1. AlGaInP₃ (P3m1, trigonal), -0.75% uniaxial strain along [1-100]: GW (G0W0@PBE) calculated smallest direct gap 1.629 eV
2. WVSn2S8 (C2/m), +1.5% uniaxial strain along [010]: PBEsol longest distance from Sn to its first shell of neighbours 2.647 Å, mean transverse strain -0.349 %
3. GeNi₄Si₃ (R3, rhombohedral): PET-OMat-S (machine-learned potential) bulk modulus 163 GPa
4. ScInGaN3 (P3m1): LAK volume 11 Å³/atom
5. WC-type molybdenum monophosphide: LDA volume 14 Å³/atom; vs measured: volume 14.35 Å³/atom (diffraction)
6. BiRuO3 (R3c), +2% biaxial strain in the (11-20) plane, other dimensions held: PBEsol density of states within about 0.2 eV of the Fermi level 0.688 states/eV per atom, energy relative to the unstrained cell 9.957 meV/atom, mean in-plane stress, positive in tension 6.620 GPa
7. As₂Ga₃P (I4̄m2, tetragonal), on the lattice of Al3PAs2: PBE0 calculated smallest direct gap 2.082 eV
8. CdCoO₃ (P4/mmm, tetragonal), started as P4/mmm: LDA+U density of states within about 0.4 eV of the Fermi level 0.459 states/eV per atom, spin polarisation near the Fermi level -53.28 %, largest spin moment on one atom 1.911 μB
9. Co₆FeMn (P4/mmm, tetragonal), -1.6% uniaxial strain along [110]: MEAM (force field) energy relative to the unstrained cell 2.123 meV/atom, uniaxial stress, positive in tension -3.872 GPa
10. CdTe₄Zn₃ (Amm2, orthorhombic), +1.6% uniaxial strain along [001]: AM05 calculated smallest direct gap 1.082 eV
11. SSeSn₂ (Pmm2, orthorhombic), -1.5% uniaxial strain along [010]: PET-OMat-S (machine-learned potential) (remark: without LO-TO splitting) highest zone-center phonon frequency 133 cm-1
12. O₂PbSeV (P4/mmm, tetragonal): PBEsol volume 15 Å³/atom
13. CsCl-type CoGa, -1.2% uniaxial strain along [110]: PBE density 8.952 g/cm³, mean distance to the nearest neighbour 2.488 Å, shortest distance from Ga to its first shell of neighbours 2.488 Å, longest distance from Ga to its first shell of neighbours 2.499 Å, mean transverse strain 0.483 %
14. Mn₂O₇Ta₂ (Fd3̄m, cubic), -0.8% biaxial strain in the (001) plane: PBE (remark: not the ground state) mean electron effective mass 0.42 m_e
15. AgClSeSr (P4/nmm, tetragonal): HSE06@PBE calculated band gap 2.0 eV
16. Pt₂S₃Se₃Sn (P3m1, trigonal), -0.75% uniaxial strain along [11-20]: PET-OMat-S+D3(BJ) (machine-learned potential) (remark: doubtful: it relaxed to a cell whose proportions differ from the given one's by over 8%) volume 20 Å³/atom